DFT results

Task: estimate the DFT-PBEsol result for Sr2ScTaO6 (space group C2/m) (remark: doubtful).
Answer: hole mass (harmonic mean over directions) 2.178 m_e

Task: estimate the PBE0@PBE result for PbGeHf2O6 (space group P4/mmm).
Answer: computed smallest direct gap 3.869 eV

Task: estimate the DFT-PBEsol result for NaPF6 (space group R-3).
Answer: elastic constant C33 27.78 GPa, elastic constant C44 16.56 GPa, longitudinal speed of sound in a polycrystal 2.859 km/s, transverse speed of sound in a polycrystal 1.857 km/s and elastic Debye temperature 256.6 K

Task: estimate the DFT-PBEsol result for yttrium scandate (space group P3m1) (at a pressure of 4.5 GPa).
Answer: volume 11.7 Å³/atom

Q: What does DFT-r2SCAN give for Sr3HfTi2O9 (space group P4/mmm) (uniaxial strain ε = -2.4% along [001])?
A: The lattice constant a is 4.015 Å, the lattice constant c is 11.61 Å, the density is 6.045 g/cm³, the mean distance to the nearest neighbour is 2.113 Å, the shortest distance from O to its first shell of neighbours is 1.879 Å and the longest distance from O to its first shell of neighbours is 2.031 Å.

Task: estimate the AM05 result for 15R-silicon carbide.
Answer: hole mass (harmonic mean over directions) 0.620 m_e
Experimentally, SiC (6H, P63mc) has a hole mass of 1 m_e (p-type, Hall measurements).

Q: What does GFN1-xTB (tight binding) give for Co3NiSi8 (space group Cmmm) ((001) plane strained biaxially by +0.8%)?
A: The energy relative to the unstrained cell is 1.141 meV/atom and the mean in-plane stress, positive in tension is 1.436 GPa.

Task: estimate the PW91 result for phenacite-type germanium nitride ((0001) plane strained biaxially by +3%).
Answer: mean electron mass 0.21 m_e

Task: estimate the revPBE result for In (space group Pm-3m).
Answer: volume 30.7 Å³/atom
In experiments on In (I4/mmm), the volume is 26.14 Å³/atom (diffraction).

Q: What does DFT-PBE give for W2MoSi6 (space group C222) ((001) plane strained biaxially by +3%, remaining dimensions unchanged)?
A: The energy relative to the unstrained cell is 33.60 meV/atom and the mean in-plane stress, positive in tension is 12.30 GPa.

Task: estimate the DFT-r2SCAN result for TlCu2Br3 (space group Cmcm).
Answer: density 5.816 g/cm³, mean distance to the nearest neighbour 2.611 Å, lattice constant a 9.928 Å, lattice constant c 5.145 Å and mean distance from the Tl site to its 8 nearest neighbours 3.476 Å

Q: What does HSE06@PBE give for W2Mo2SeTe7 (space group Pm) (-1% uniaxial strain along [010])?
A: The computed band gap is 1.16 eV.

Q: What does DFT-r2SCAN give for NiAs-type platinum monobismuthide?
A: The density of states within about 0.2 eV of the Fermi level is 0.439 states/eV per atom and the mean Fermi velocity is 9.509 10⁵ m/s.

Q: What does DFT-PBE give for Pb2HfTiS6 (space group Pmm2)?
A: The longest distance from Ti to its first shell of neighbours is 2.487 Å.

Q: What does PBE+D3 give for Ag8SbAs3 (space group Amm2)?
A: The density of states within about 0.4 eV of the Fermi level is 0.378 states/eV per atom.

Task: estimate the DFT (LDA) result for cubic calcium zirconate (space group Pm-3m) (at a pressure of 4.5 GPa).
Answer: volume 13.0 Å³/atom
In the lab, CaZrO3 (Pm-3m) at ambient pressure shows a volume of 12.99 Å³/atom (diffraction).

Task: estimate the DFT-PBE result for Ga3AlAs3P (space group Pm) (remark: doubtful: it includes the strain energy of another functional's geometry).
Answer: energy of formation -0.38 eV/atom

Q: What does DFT-r2SCAN give for Tl2NiVO4 (space group Imma)?
A: The computed gap between filled and empty bands at the mesh's k-points, which can be wider than the band gap (0 if under 0.1 eV) is 0.00 eV.

Q: What does DFT (LDA) give for SnGeC14 (space group P-4m2) ((001) plane strained biaxially by -0.5%)?
A: The energy relative to the unstrained cell is 0.860 meV/atom and the mean in-plane stress, positive in tension is -3.808 GPa.

Task: estimate the SevenNet-0 (machine-learned potential) result for Ag2InN2I (space group I-4m2) ((001) plane strained biaxially by +1%).
Answer: energy relative to the unstrained cell 1.378 meV/atom and mean in-plane stress, positive in tension 1.204 GPa

Q: What does PET-MAD-S 1.6 (machine-learned potential) give for GeSi5N8 (space group I-4)?
A: The volume is 9.8 Å³/atom.

Q: What does DFT-PBEsol give for GeSiN2O (space group Cm) ((001) plane strained biaxially by -1%)?
A: The longest distance from Ge to its first shell of neighbours is 1.834 Å and the strain normal to the (001) plane is 0.225 %.

Task: estimate the MS2 result for NaInF4 (space group R-3m) (remark: doubtful: it includes the strain energy of another functional's geometry).
Answer: energy of formation -2.53 eV/atom

Task: estimate the DFT-PBEsol result for Mn3Sn (space group I4/mmm).
Answer: density of states within about 0.2 eV of the Fermi level 0.621 states/eV per atom, mean Fermi velocity 2.576 10⁵ m/s, spin polarisation near the Fermi level -65.99 % and largest spin moment on one atom 3.064 μB
As measured, Mn3Sn (hexagonal, AB-stacked breathing kagome, P63/mmc) has an ordered moment of 3 μB (for Mn, neutron diffraction).